Calculated properties

* K2NiF4-type potassium tetrafluoromanganate(II), (001) surface plane, 19.7 Å film: rSCAN net magnetic moment μ 0.7 Bohr magnetons per atom
* palladium diselenide(100) surface (Pa-3), 9.3 Å film: LDA WF 5.0 eV [observed: PdSe2 (puckered pentagonal layered, Pbca): work function 4.88 eV (film, 20 layers, Kelvin probe force microscopy)]
* CuCrBr4 (P2/m), sheet, 2 layers: vdW-DF2 net magnetic moment μ 0.5 Bohr magnetons per atom
* ordered Ge0.5Si0.5O2(001) surface (P-42_1m), 11.2 Å film: GGA-PBEsol electron affinity 5.5 eV
* ordered In0.5Ga0.5Se (P3m1), two-dimensional (2D) nanosheet, 2 layers: r2SCAN+D3(BJ) (remark: doubtful) VBM depth below vacuum 6.0 eV
* InSn (P63/mmc), (10-10) surface, 8.0 Å film: revPBE WF 4.0 eV
* SiGeC2 (P-4m2): GFN1-xTB (tight binding) elastic Debye temperature θD 768.2 K
* CuIn2PS2 (I-4m2), (100) surface, 8.0 Å film: revPBE electron affinity 4.4 eV
* Ti6BSi2 (P-62m): LDA density of states within about 0.4 eV of the Fermi energy 0.732 states/eV per atom
* hafnium nitride chloride, two-dimensional (2D) nanosheet: GGA-PBE electron affinity 4.4 eV
* ordered Hf0.5Zr0.5N (P4/mmm), O_N (next to 2 Hf and 4 Zr), under +1% of biaxial strain in the (001) plane, 1 in 16: GGA-PBEsol unit-cell edge length a 3.232 Å, lattice parameter c 4.514 Å, ⟨d⟩ from the doped site to its 6 NNs 2.366 Å, per-atom volume change ΔV/V0 0.154 %
* ordered In0.25Ga0.75Te (P3m1), As_Te (site 1 of 4), 25% As: PBE+D3(BJ) unit-cell edge length a 4.096 Å, lattice parameter c 15.84 Å, ⟨d⟩ from the doped site to its 3 NNs 2.471 Å, per-atom volume change ΔV/V0 -7.588 %
* GeSiCSn (R3m), Bi substituting for Ge (3-fold site), 1 in 8: LDA substitutional energy 1.6 eV
* Cu3Ti-type Cu3Sn(100) surface, 4.3 Å film: LDA (remark: doubtful: it includes the strain energy of another functional's geometry) surface formation energy 1.2 J/m²
* ZrSnS4 (P2/m): PBE+D3(BJ) (remark: without LO-TO splitting) highest Γ-point phonon frequency 328 cm⁻¹
* WReB(110) surface (Fmmm), 8.1 Å film: GGA-PBE average nearest-neighbor distance 2.272 Å, film thickness measured between the outermost atomic centers 7.052 Å, closest atom–atom distance 2.221 Å
* lead selenide, two-dimensional (2D) nanosheet: WC calculated energy band gap 1.1 eV
* ordered GaSe0.625S0.375, two-dimensional (2D) nanosheet: r2SCAN+D3(BJ) (remark: doubtful) VBM depth below vacuum 6.3 eV
* B31 nickel monosilicide(001) surface, 11.1 Å film: GGA-PBE calculated energy band gap 0.0 eV [observed: bulk NiSi (Pnma): band gap 0 eV (a metal, no gap)]
* VMoN2(10-10) surface (P6_3/mmc), 7.3 Å film: GGA-PBE density of states within about 0.2 eV of the Fermi energy 0.498 states/eV per atom
* Nb2SiN (P4/mmm): revPBE cell volume per atom 14 Å3/atom
* ordered Mg2Si0.5Ge0.5(11-20) surface (R-3m), 9.0 Å film: HSE06@PBE VBM depth below vacuum 4.0 eV
* VCoSi(110) surface (F-43m), 9.6 Å film: GGA-PBE surface formation energy 2.7 J/m²
* Mg2La12InPb (P1): PW91 ΔEf -0.1 eV atom⁻¹